Computed values

With DFT-LDA, we obtain for HgMg7S6Se2 (space group Cm) a formation energy of -1.2 eV per atom.
With DFT (PBE), we obtain for GaIn3Se3S (space group P3m1) a hole mass (harmonic mean over directions) of 0.156 m_e.
With DFT (PBEsol), we obtain for perovskite-type rubidium niobate (space group Amm2) (-3% (001) biaxial strain) a calculated band gap of 2.2 eV.
With DFT (PBEsol), we obtain for GeBiSbSe4 (space group I-4m2) (at 4.5 GPa) a change in volume of -6.636 %.
With DFT-LDA, we obtain for TiPtCo2Si4 (space group Pm) (at 10 GPa) a volume of 13 Å³ per atom.
Calculations on chalcopyrite magnesium silicon nitride (biaxially strained by +2.25% in the (001) plane, cell otherwise fixed) with MACE-MPA-0 (machine-learned potential) yield an energy relative to the unstrained cell of 12.42 meV/atom and a mean in-plane stress, positive in tension of 7.831 GPa.
Calculations on PbZn (space group Pm-3m) with PET-OMAD-S (machine-learned potential) (remark: without LO-TO splitting) yield a highest zone-center phonon frequency of 86 cm⁻¹.
Calculations on Mo (space group Im-3m) with DFT (PBE) yield a volume of 16 Å³ per atom. Experiment gives Mo (Im-3m) a volume of 15.59 Å³/atom (diffraction).
With LDA (VWN), we obtain for rock-salt zirconium(IV) carbide a density of states within about 0.2 eV of the Fermi level of 0.156 states/eV per atom and a mean Fermi velocity of 5.533 10⁵ m/s.
With optB88-vdW, we obtain for PdRuGe2 (space group Pmc2_1) a density of states within about 0.2 eV of the Fermi level of 0.197 states/eV per atom.
Calculations on Sn4Cu (space group Ccce) (biaxially strained by +2% in the (001) plane, cell otherwise fixed) with DFT (PBE) yield an energy relative to the unstrained cell of 6.214 meV/atom and a mean in-plane stress, positive in tension of 2.170 GPa.
With PBE+D3(BJ), we obtain for MoWS2Se2 (space group P-6m2) (-4.5% (0001) biaxial strain) (remark: without LO-TO splitting) a highest zone-center phonon frequency of 444 cm⁻¹.
Calculations on silver gallium ditelluride (space group I-42d) with DFT (r2SCAN) yield a lowest optical phonon at the zone centre (negative if imaginary) of 30.32 cm⁻¹.
Calculations on BaPbZr2O6 (space group Pmm2) (-3.6% uniaxial strain along [100]) with DFT (PBE) yield an energy relative to the unstrained cell of 12.75 meV/atom and a uniaxial stress, positive in tension of -7.119 GPa.
Calculations on diopside (calcium magnesium disilicate) with DFT-LDA yield a static dielectric constant of 8. Experiment gives it a static permittivity of 8.6 (diopside).
With PBE+U, we obtain for rock-salt neodymium monoselenide a volume of 27 Å³ per atom. Experiment gives it a volume of 24.25 Å³/atom (diffraction).
With DFT (PBEsol), we obtain for Zn2SrSb2 (space group P-3m1) (at a pressure of 1 GPa) a change in volume of -1.986 %.
Calculations on HS (space group Fm-3m) with DFT-LDA yield a density of states within about 0.2 eV of the Fermi level of 0.422 states/eV per atom, a mean Fermi velocity of 9.537 10⁵ m/s and an energy relative to the P41212 structure of 980.2 meV/atom.
Calculations on Al3YN4 (space group Cmmm) (biaxially strained by +3% in the (001) plane, cell otherwise fixed) with DFT-LDA yield a calculated band gap of 1.7 eV.
Calculations on AlGa2As3 (space group Cc) with DFT (PBEsol) yield a mean electron effective mass of 0.05 electron masses.
With DFT (PBE), we obtain for SnGe9 (space group Cm) a volume of 25 Å³ per atom.
With DFT-LDA, we obtain for PtIr (space group R-3m) (+1.5% (10-10) biaxial strain) a calculated band gap of 0.0 eV.
With AM05, we obtain for calcium dichloride (space group Fm-3m) (biaxially strained by +3% in the (001) plane, cell otherwise fixed) a lowest optical phonon at the zone centre (negative if imaginary) of 115.7 cm⁻¹, a mean electronic relative permittivity of 3.070, a long-wavelength refractive index (mean over directions) of 1.752 and a birefringence (extraordinary less ordinary index) of -0.004. In experiments on unstrained CaCl2 (Pnnm), the refractive index is 1.52 (at 589 nm, 298 K).
Calculations on Ga7As2Sb5 (space group R3m) (on the lattice of In7As2Sb5) with DFT (PBE) yield a mean distance to the nearest neighbour of 2.771 Å and a mean distance from the Ga site to its 4 nearest neighbours of 2.821 Å.
With DFT (PBEsol), we obtain for a sheet of Ge3S4Se2 (remark: doubtful) an electron affinity of 5.6 eV.
Calculations on scandium orthoaluminate (space group R32) with GLLB-SC yield a calculated band gap of 7.8 eV.
Calculations on RuCoSi4 (space group R-3m) (at 4.5 GPa) with DFT (PBEsol) yield a volume of 13 Å³ per atom.
With DFT-LDA, we obtain for Zn3S2Se (space group Cc) a calculated band gap of 1.8 eV.
With PET-MAD-S 1.6 (machine-learned potential), we obtain for Sn2Cu2Au3Ag (space group Pm) (+3% (001) biaxial strain) a volume of 18 Å³ per atom.
With DFT (PBEsol), we obtain for Rh2Th (space group Fd-3m) a Poisson's ratio (Hill average) of 0.360, a longitudinal speed of sound in a polycrystal of 4.382 km/s, a transverse speed of sound in a polycrystal of 2.051 km/s and an elastic Debye temperature of 262.6 K.
Calculations on a sheet of MoW3Se8 (+3% biaxial strain in its plane) with SevenNet-l3i5 (machine-learned potential) yield an energy relative to the unstrained cell of 23.37 meV/atom and a mean in-plane stress, positive in tension of 3.698 N/m.
Calculations on Au3VSe3S (space group R3m) with SevenNet-l3i5 (machine-learned potential) (remark: without LO-TO splitting) yield a highest zone-center phonon frequency of 378 cm⁻¹.